crystal; space group; system; expt.; method; remark; result
Pu₃Al; P4mm; -; -; PBEsol; -; "lattice constant a 4.561 Å; lattice constant c 3.757 Å"
ZnAl2Te4; P-42m; -; -; r2SCAN; -; "lattice constant a 5.945 Å; lattice constant c 6.099 Å"
Ba2FeNbO6; P4/mmm; Ti substituting for Nb, 1 in 4; -; PBEsol; not the ground state; "lattice constant a 3.977 Å; lattice constant c 8.068 Å; mean distance from the doped site to its 6 nearest neighbours 1.977 Å; change in volume per atom -2.026 %"
WAl₄; Cm; substitutional Mo impurity at the W site (MoW) (10-fold site), sublattice concentration 1/6; -; r2SCAN; -; "lattice constant a 5.242 Å; lattice constant b 17.68 Å; lattice constant c 5.202 Å; mean distance from the doped site to its 10 nearest neighbours 2.657 Å; change in volume per atom -0.001 %"
MoAl₅; R3̄c; substitutional Zn impurity at the Mo site (ZnMo), 25% Zn substitution; -; r2SCAN; -; "lattice constant a 4.902 Å; lattice constant c 26.59 Å; mean distance from the doped site to its 12 nearest neighbours 2.816 Å; change in volume per atom 1.421 %"
RbLiCrO₄; P6₃; substitutional N impurity at the O site (NO) (5-fold site), sublattice concentration 1/24; -; r2SCAN; -; "lattice constant a 5.377 Å; lattice constant c 9.201 Å; mean distance from the doped site to its nearest neighbour 1.674 Å; change in volume per atom 0.592 %"
NiAs-type SnCu; P63/mmc; -; a = 4.198, c = 5.096 Å (NiAs type, 298 K); r2SCAN; -; "lattice constant a 4.141 Å; lattice constant c 5.004 Å"
europium(II) molybdate (EuMoO₄); C2/c; substitutional P impurity at the O site (PO), sublattice concentration 1/16; -; PBEsol; -; "lattice constant a 7.448 Å; lattice constant b 11.87 Å; lattice constant c 5.314 Å; mean distance from the doped site to its nearest neighbour 2.172 Å; change in volume per atom 5.550 %"
HgSb₂; P3̄m1; substitutional Bi impurity at the Sb site (BiSb), 8.33% Bi substitution; -; r2SCAN; -; "lattice constant a 4.288 Å; lattice constant c 5.709 Å; mean distance from the doped site to its 6 nearest neighbours 3.144 Å; change in volume per atom 1.494 %"
LaYAgCu; F4̄3m; -; -; r2SCAN; -; "lattice constant a 7.303 Å; density 6.809 g/cm³; mean distance to the nearest neighbour 3.162 Å; shortest distance between two atoms 3.162 Å"
demicheleite-(Cl) (bismuth sulfochloride); Pnma; -; a = 7.75, b = 3.994, c = 9.976 Å (powder X-ray diffraction, on the paper's own axes), density 6.04 g/cm³ (298 K, X-ray); r²SCAN+D3(BJ); -; "lattice constant a 7.808 Å; lattice constant b 3.989 Å; lattice constant c 9.921 Å; density 5.944 g/cm³; mean distance to the nearest neighbour 2.712 Å; mean distance from S to its 3 nearest neighbours 2.679 Å"
Cd₇S₂Se₃Te₂; Cm; substitutional Sb impurity at the Te site (SbTe) (site 2 of 2), sublattice concentration 1/6; -; r2SCAN; -; "lattice constant a 7.534 Å; lattice constant b 4.349 Å; lattice constant c 25.31 Å; mean distance from the doped site to its 4 nearest neighbours 2.747 Å; change in volume per atom -0.216 %"